DFT results

| Crystal | Symmetry | System | Functional | Remark | Volume per atom [Å³/atom] | lab value |
|---|---|---|---|---|---|---|
| Li₂MgZnBi₂ | P4̄m2, No. 115 | - | LDA | - | 23.3 | - |
| Ag₃CeBi₂ | P3̄m1, No. 164 | - | LDA | - | 22.7 | - |
| MgRh₅ | R32, No. 155 | - | HSE12s | - | 13.7 | - |
| Mg₂LaAg | F4̄3m, No. 216 | - | PBEsol | - | 23.6 | - |
| Ti₃Ta₃Al₂C₄ | P3m1, No. 156 | - | PET-MAD-S 1.6 (machine-learned potential) | - | 12.9 | - |
| Mg2Cd3S4Se | Imm2 | -0.75% biaxial strain in the (001) plane | r2SCAN-L | - | 24.8 | - |
| FeSi2 | P4/mmm | -1% uniaxial strain along [001] | PET-OMat-S (machine-learned potential) | - | 12.4 | unstrained FeSi2 (P4/mmm): volume 12.47 Å³/atom (diffraction) |
| GaAlNSb | Pmc2₁, No. 26 | - | HSE06 | - | 18.3 | - |
| Ag₃AlGa₂O₆ | C2/m, No. 12 | - | CHGNet 0.3.0 (machine-learned potential) | - | 12.2 | - |
| V7Re | I4/mmm | - | r2SCAN | - | 13.4 | - |
| Ag₄Co | I4/m, No. 87 | - | BEEF-vdW | - | 17.3 | - |
| L12 Ni3Co | Pm-3m | - | HSE06 | - | 11.1 | - |
| stannite Ag₂CoSnS₄ | - | +0.8% biaxial strain in the (100) plane | r2SCAN | - | 22.6 | - |
| BaAg2SiS3Se | P1 | - | r2SCAN | - | 24.0 | - |
| MgIn2PbCl6 | R3 | - | PBEsol | - | 28.3 | - |
| BaCdOSe | P63mc | - | PBEsol | - | 24.7 | - |
| TiRuAl₄ | Cmmm, No. 65 | - | HSE06 | - | 18.1 | - |
| BeCd4S5 | I-4 | - | MACE-MPA-0 (machine-learned potential) | - | 23.2 | - |
| La2Sc3P4As | Imm2 | - | PBEsol | - | 22.0 | - |
| Fe₉Sn₂Si | Immm, No. 71 | - | HSE12s | doubtful: it relaxed to a cell whose proportions differ from the given one's by over 8% | 14.4 | - |
| CdZnSSe | Pmm2, No. 25 | -1.2% biaxial strain in the (001) plane | Stillinger-Weber (force field) | - | 23.4 | - |
| SrMg₂Si₂O₇ | Imm2, No. 44 | - | r2SCAN | - | 10.9 | - |
| GeSiC | P3m1 | -3% uniaxial strain along [0001] | MACE-MPA-0 (machine-learned potential) | - | 14.0 | - |
| Ba₂Cu₂Cd₂S₅ | C2/m, No. 12 | - | r2SCAN+D4 | - | 22.8 | - |